First-principles data

RbNa2 (P-3m1) by DFT (PBEsol) -> speed of sound (shear waves, polycrystal) 0.972 km s⁻¹, Debye temperature from elastic wave velocities 87.96 K
HfSiC2 (P3m1), +1.6% biaxial strain in the (0001) plane by DFT (PBEsol) -> speed of sound (shear waves, polycrystal) 2.943 km s⁻¹, Debye temperature from elastic wave velocities 415.3 K
tetragonal ordered AlAs0.5Sb0.5 (P-4m2, No. 115) by DFT (PBEsol) -> speed of sound (shear waves, polycrystal) 2.879 km s⁻¹, Debye temperature from elastic wave velocities 322.0 K
tetragonal Ti2CN (P4/mmm, No. 123) by PET-OMAD-S (machine-learned potential) -> speed of sound (shear waves, polycrystal) 5.778 km s⁻¹, Debye temperature from elastic wave velocities 897.3 K
hexagonal diamond silicon, -1.5% (10-10) biaxial strain by DFT (PBEsol) -> speed of sound (shear waves, polycrystal) 4.952 km s⁻¹, Debye temperature from elastic wave velocities 608.2 K; vs experimental value: unstrained Si (Fd-3m): transverse speed of sound = 5.5 km/s; unstrained Si (diamond, Fd-3m): Debye temperature = 658 K (below 4 K)
Ga3P2As (P3m1) by DFT (PBEsol) -> speed of sound (shear waves, polycrystal) 3.290 km s⁻¹, Debye temperature from elastic wave velocities 394.1 K
tetragonal PTO, -2% (001) biaxial strain by DFT (PBEsol) -> speed of sound (shear waves, polycrystal) 2.305 km s⁻¹, Debye temperature from elastic wave velocities 324.2 K; vs experimental value: unstrained PbTiO3 (P4mm): Debye temperature = 337 K (polycrystal, calorimetric, specific heat)
tetragonal ordered Si0.5Ge0.5O2 (I41md, No. 109) by PET-OMAD-S (machine-learned potential) -> speed of sound (shear waves, polycrystal) 5.481 km s⁻¹, Debye temperature from elastic wave velocities 882.2 K
Cs3KI4 (Pm-3m) by PET-OMAD-S (machine-learned potential) -> speed of sound (shear waves, polycrystal) 1.048 km s⁻¹, Debye temperature from elastic wave velocities 92.84 K
cubic ordered CaTe0.25Se0.75 (Pm-3m, No. 221) by PET-OMAD-S (machine-learned potential) -> speed of sound (shear waves, polycrystal) 2.714 km s⁻¹, Debye temperature from elastic wave velocities 299.1 K
trigonal ordered Sc0.5Al0.5N (P3m1, No. 156), +1.6% (0001) biaxial strain by DFT (PBEsol) -> speed of sound (shear waves, polycrystal) 3.927 km s⁻¹, Debye temperature from elastic wave velocities 568.9 K
Hf4CN3 (Pm-3m) by PET-OMAD-S (machine-learned potential) -> speed of sound (shear waves, polycrystal) 3.514 km s⁻¹, Debye temperature from elastic wave velocities 512.4 K
orthorhombic SnW3O8 (Immm, No. 71) by DFT (PBEsol) -> speed of sound (shear waves, polycrystal) 3.085 km s⁻¹, Debye temperature from elastic wave velocities 455.7 K
cubic ordered Cd0.75Hg0.25Te (P-43m, No. 215) by DFT (PBEsol) -> speed of sound (shear waves, polycrystal) 1.478 km s⁻¹, Debye temperature from elastic wave velocities 152.3 K
trigonal LiMg2Ag3 (P-3m1, No. 164) by PET-OMAD-S (machine-learned potential) -> speed of sound (shear waves, polycrystal) 1.753 km s⁻¹, Debye temperature from elastic wave velocities 228.7 K
trigonal ordered Mg0.5Zn0.5S0.5Se0.5 (P3m1, No. 156), -1% (0001) biaxial strain by DFT (PBEsol) -> speed of sound (shear waves, polycrystal) 2.368 km s⁻¹, Debye temperature from elastic wave velocities 282.4 K
trigonal B2NP (P3m1, No. 156), +1.6% [1-100] uniaxial strain by DFT (PBEsol) -> speed of sound (shear waves, polycrystal) 7.648 km s⁻¹, Debye temperature from elastic wave velocities 1214 K
Y4Bi3As (Pm-3m) by DFT (PBEsol) -> speed of sound (shear waves, polycrystal) 2.231 km s⁻¹, Debye temperature from elastic wave velocities 240.8 K
SiC (P3m1), +0.75% biaxial strain in the (0001) plane by DFT (PBEsol) -> speed of sound (shear waves, polycrystal) 7.344 km s⁻¹, Debye temperature from elastic wave velocities 1086 K; vs experimental value: unstrained SiC (3C, F-43m): Debye temperature = 1200 K (300 K); unstrained SiC (phase not stated): transverse speed of sound = 7485 m/s (ceramic)
cubic SnPb3Te4 (Pm-3m, No. 221) by DFT (PBEsol) -> speed of sound (shear waves, polycrystal) 1.886 km s⁻¹, Debye temperature from elastic wave velocities 194.9 K
cubic ordered Sc0.25Al0.75N (Pm-3m, No. 221) by DFT-LDA -> speed of sound (shear waves, polycrystal) 6.984 km s⁻¹, Debye temperature from elastic wave velocities 1102 K
tetragonal CdInGaTe4 (I-4, No. 82) by DFT (PBEsol) -> speed of sound (shear waves, polycrystal) 1.676 km s⁻¹, Debye temperature from elastic wave velocities 173.6 K
tetragonal VZr2N3 (I4/mmm, No. 139) by DFT (PBEsol) (remark: not the ground state) -> speed of sound (shear waves, polycrystal) 4.518 km s⁻¹, Debye temperature from elastic wave velocities 673.5 K
tetragonal ordered HgSe0.5S0.5 (P-4m2, No. 115) by DFT (PBEsol) -> speed of sound (shear waves, polycrystal) 1.359 km s⁻¹, Debye temperature from elastic wave velocities 151.8 K
tetragonal Ge2SiC (P-4m2, No. 115), -2% [001] uniaxial strain by DFT (PBEsol) -> speed of sound (shear waves, polycrystal) 3.966 km s⁻¹, Debye temperature from elastic wave velocities 517.9 K
Sr3Ga3Si2GeH3 (R3) by DFT (PBEsol) -> speed of sound (shear waves, polycrystal) 3.111 km s⁻¹, Debye temperature from elastic wave velocities 387.5 K
tetragonal ordered Zn0.5Hg0.5Te (P-4m2, No. 115) by DFT (PBEsol) -> speed of sound (shear waves, polycrystal) 1.589 km s⁻¹, Debye temperature from elastic wave velocities 168.6 K
tetragonal AlBN2 (P-4m2, No. 115), +1.5% (001) biaxial strain by DFT (PBEsol) -> speed of sound (shear waves, polycrystal) 7.253 km s⁻¹, Debye temperature from elastic wave velocities 1183 K
tetragonal CuRh (P4/mmm, No. 123) by PET-OMAD-S (machine-learned potential) -> speed of sound (shear waves, polycrystal) 2.551 km s⁻¹, Debye temperature from elastic wave velocities 367.7 K
CuAu-ordered GaAlAs2 (P-4m2), -3.6% uniaxial strain along [001] by DFT (PBEsol) -> speed of sound (shear waves, polycrystal) 2.998 km s⁻¹, Debye temperature from elastic wave velocities 351.8 K
Cu3Rh (Pm-3m) by PET-OMAD-S (machine-learned potential) -> speed of sound (shear waves, polycrystal) 2.358 km s⁻¹, Debye temperature from elastic wave velocities 345.5 K
tetragonal ordered Ge0.75Si0.25 (P-4m2, No. 115), -1.5% (001) biaxial strain by DFT (PBEsol) -> speed of sound (shear waves, polycrystal) 3.384 km s⁻¹, Debye temperature from elastic wave velocities 400.8 K